RhNi in P4/mmm
functional: WC
density of states within about 0.2 eV of the Fermi level: 1.632 states/eV per atom
mean Fermi velocity: 3.175 10⁵ m/s

Sc2CuSi2 in P4/mbm
functional: GGA-PBEsol
lowest optical phonon at the zone centre (negative if imaginary): 96.04 cm⁻¹
resistivity from phonons at 300 K (in the basal plane): 37.98 μΩ cm
resistivity from phonons at 300 K (along c): 34.63 μΩ cm
electron-phonon coupling constant λ: 0.362
electrons' mean free path at 300 K: 4.871 nm

Ag2GaInS4 in I-4, tetragonal
functional: PET-OMAD-S (machine-learned potential)
bulk modulus: 64 GPa

Na2O6TeTi in R3, rhombohedral, -0.8% isotropic strain within the (0001) plane
functional: GGA-PBEsol
lowest optical phonon at the zone centre (negative if imaginary): 156.6 cm⁻¹

RhBr3 in C2/m, at 4 GPa
functional: HSE06+D3
longest distance from Rh to its first shell of neighbours: 2.453 Å
change in volume: -13.19 %

CN2Ni in P-6m2, hexagonal, at a pressure of 16 GPa
functional: r²SCAN
volume: 8.9 Å³/atom
experiment: CN2Ni (P63/mmc) at ambient pressure: volume = 9.98 Å³/atom (293 K, diffraction)

NaCl-type MgSe, uniaxial [111] strain of -4.5%, laterally clamped
functional: HSE06+BSE
refractive index at 589 nm with excitons: 2.751
experiment: unstrained MgSe (rock salt, Fm-3m): refractive index = 2.44 (at 589 nm)

Hf4RhZn in P4/mmm, tetragonal
functional: TM
volume: 18.7 Å³/atom